Computed values

Nb2TaMo (space group Cmm2) by rev-vdW-DF2 → volume per atom 17.3 Å³/atom
TaV$_4$CN$_4$ (space group P3m1, No. 156) by r²SCAN → volume per atom 9.1 Å³/atom
Cs2AgScCl6 (space group Fm-3m) by r²SCAN → volume per atom 28.6 Å³/atom
Hf3NbS8 (space group P-3m1) by rVV10 → volume per atom 21.9 Å³/atom
AuGaTe2 (space group I-42d) by r²SCAN → volume per atom 30.1 Å³/atom
monoclinic BeMg3SeTeS2 (space group Cm, #8), uniaxial strain ∥ [010]: +1.6% by r²SCAN → volume per atom 23.8 Å³/atom
W2S3O3 (space group C2/m) by HSE06 (remark: doubtful: it relaxed to a cell whose proportions differ from the given one's by over 8%) → volume per atom 23.2 Å³/atom
MgSiF$_6$ (space group Fm$\bar{3}$m, No. 225) by SevenNet-0 (machine-learned potential) → volume per atom 12.7 Å³/atom
FeTaF$_6$ (space group Fm$\bar{3}$m, No. 225), +1% uniaxial strain along [001] by r²SCAN → volume per atom 16.3 Å³/atom
rhombohedral LiNbO$_3$ (space group R3c, No. 161) by rMS-RPBEl → volume per atom 11.0 Å³/atom; vs experimental value: volume = 10.62 Å³/atom (293 K, diffraction)
BaMgAl (space group I4/mmm, No. 139), +2% uniaxial strain along [110] by PET-OMAD-S (machine-learned potential) → volume per atom 31.1 Å³/atom
CeFeGe$_3$ (space group I4mm, No. 107) by rSCAN → volume per atom 17.9 Å³/atom
tetragonal YC$_2$ (space group I4/mmm, No. 139) by rSCAN → volume per atom 13.9 Å³/atom; vs experimental value: volume = 13.95 Å³/atom (diffraction)
Al$_2$Si$_2$S$_3$O$_3$ (space group P1, No. 1) by r²SCAN → volume per atom 14.4 Å³/atom
BaZrCo$_2$ (space group P4/mmm, No. 123) by HSE06 → volume per atom 22.3 Å³/atom
In$_2$AlAs$_2$Sb (space group P3m1, No. 156) by r2SCAN+SOC → volume per atom 28.7 Å³/atom
CdMnSe2 (space group Pmm2) by HSE06 (remark: not the ground state) → volume per atom 27.6 Å³/atom
GeSn$_2$Te$_3$ (space group C2/m, No. 12) by PET-OMat-S (machine-learned potential) → volume per atom 30.8 Å³/atom
Y$_2$Co$_3$Al (space group R$\bar{3}$m, No. 166) by GGA-PBEsol → volume per atom 15.4 Å³/atom
Cd$_3$Zn$_2$Al (space group Cmmm, No. 65) by SG4 → volume per atom 18.7 Å³/atom
Cs2KRbS2 (space group P-4m2) by HSE06 → volume per atom 41.5 Å³/atom
HfRhNiCu (space group Pmmm, No. 47) by MACE-MPA-0 (machine-learned potential) → volume per atom 14.1 Å³/atom
Sr$_2$Sc$_2$O$_5$ (space group C2/m, No. 12) by GGA-PBEsol → volume per atom 14.5 Å³/atom
Ca4TeSeF4 (space group Cmmm) by optPBE-vdW → volume per atom 19.0 Å³/atom